DFT results

TaNbN2 (space group Pm) by r2SCAN → formation energy -1.38 eV atom⁻¹
InBP2 (space group R3m), +1% biaxial strain in the (0001) plane by PBE → lattice constant a 3.720 angstrom, c-axis lattice parameter 18.83 angstrom, density 4.142 g/cm3, mean nearest-neighbour distance 2.143 angstrom, minimum distance from In to its nearest neighbors 2.455 angstrom, d_max from In to its first coordination shell 2.542 angstrom
SiGe (space group R-3m) by GFN1-xTB (tight binding) → lowest q = 0 optical phonon frequency ν_opt (minus sign if imaginary) 68.86 cm-1
GeHfO3 (space group Pm-3m), under an applied pressure of 3 GPa by PBE → average electron effective mass 0.28 mₑ
AuTh (space group Cmcm), (001) plane strained biaxially by -3% by SevenNet-l3i5 (machine-learned potential) → mean atomic volume 26.0 Å³/atom
ZrSiO4 (space group I-4m2) by LDA → formation energy -3.25 eV atom⁻¹; vs expt.: ZrSiO4 (phase not stated): formation enthalpy -484 kcal/mol (298 K)
Sc2GaAlO6 (space group R3), +0.75% shear strain between [0001] and [1-100] by PBEsol → mean nearest-neighbour distance 1.944 angstrom, minimum distance from Ga to its nearest neighbors 1.947 angstrom, d_max from Ga to its first coordination shell 2.092 angstrom
CuMgPBr (space group P4/mmm) by PET-OMat-S (machine-learned potential) → elastic stiffness coefficient c11 63.13 GPa, elastic stiffness coefficient c12 89.64 GPa, elastic stiffness coefficient c13 42.32 GPa, elastic stiffness coefficient c33 138.4 GPa, elastic stiffness coefficient c44 30.00 GPa
Ga5InTe6, two-dimensional (2D) nanosheet, ε_biax = +1.2% in plane by r2SCAN → direction-averaged hole mass mh (harmonic mean) 0.392 mₑ, energy relative to the unstrained structure 1.854 meV per atom, average in-plane stress σ2D (+ tensile, − compressive) 0.661 N/m
CdS (space group P63/mmc) by PBEsol (remark: doubtful) → static dielectric constant 29.8; vs expt.: CdS (P63mc): static permittivity 9.5 (298 K)
ScInN2 (space group I-42d) by PET-OMAD-S (machine-learned potential) → arithmetic mean of the Voigt and Reuss shear moduli 42.69 GPa, E_Hill 115.9 GPa, relative energy E_rel (reference: P3m1 structure) 23.74 meV per atom, polycrystalline Poisson's ratio ν (Hill average) 0.358, polycrystalline P-wave velocity 6.058 km s⁻¹, speed of sound (shear waves, polycrystal) 2.850 km s⁻¹
SnFe4Si3 (space group R3) by PET-OMat-S (machine-learned potential) → formation energy -0.20 eV atom⁻¹
Y3PbC (space group Pm-3m) by revPBE → mean atomic volume 24.1 Å³/atom
WO2 (space group P63/mmc) by r2SCAN+rVV10 → compression modulus 120 GPa
SrZrCo4As4 (space group C2/m), no spin by PBEsol → electronic DOS in a window of about ±0.2 eV centered on the Fermi energy 1.160 states/eV per atom, energy difference ΔE relative to the calculation started from ferromagnetic (FM) order 49.94 meV per Co atom
WSSe, two-dimensional (2D) nanosheet, ε_biax = -0.8% in plane by PBE0@PBE (remark: doubtful) → EA 3.37 eV
Nb2ZrCoO8 (space group P2) by r2SCAN → magnetic moment per atom 0.25 μB/atom
TiSiC2 (space group R3m) by PBE → mean atomic volume 12.0 Å³/atom
Zr2BiKO6 (space group Pmm2), under an applied pressure of 2.5 GPa by MACE-MPA-0 (machine-learned potential) → mean atomic volume 14.8 Å³/atom
zinc-blende InAs, uniaxial strain ε = +2% along [111] by PBEsol (remark: without LO-TO splitting) → highest Γ-point phonon frequency 207 cm-1; vs expt.: unstrained InAs (zinc blende, F-43m): highest zone-centre phonon 217.3 cm⁻¹ (300 K, Raman)
MoVNbHfO8 (space group Pmmm) by r2SCAN (remark: doubtful: it includes the strain energy of another functional's geometry) → formation energy -2.77 eV atom⁻¹
H3Cu2O3Cl (space group R-3m) by r2SCAN → mean atomic volume 10.5 Å³/atom; vs expt.: volume 10.50 Å³/atom (diffraction)
NbTaLiNaO6 (space group R3) by LDA → formation energy -2.96 eV atom⁻¹
InSc4N5 (space group C2/m), (001) plane strained biaxially by +1% by r2SCAN → d_max from In to its first coordination shell 2.345 angstrom, out-of-plane strain ε⊥ for the (001) orientation -0.586 %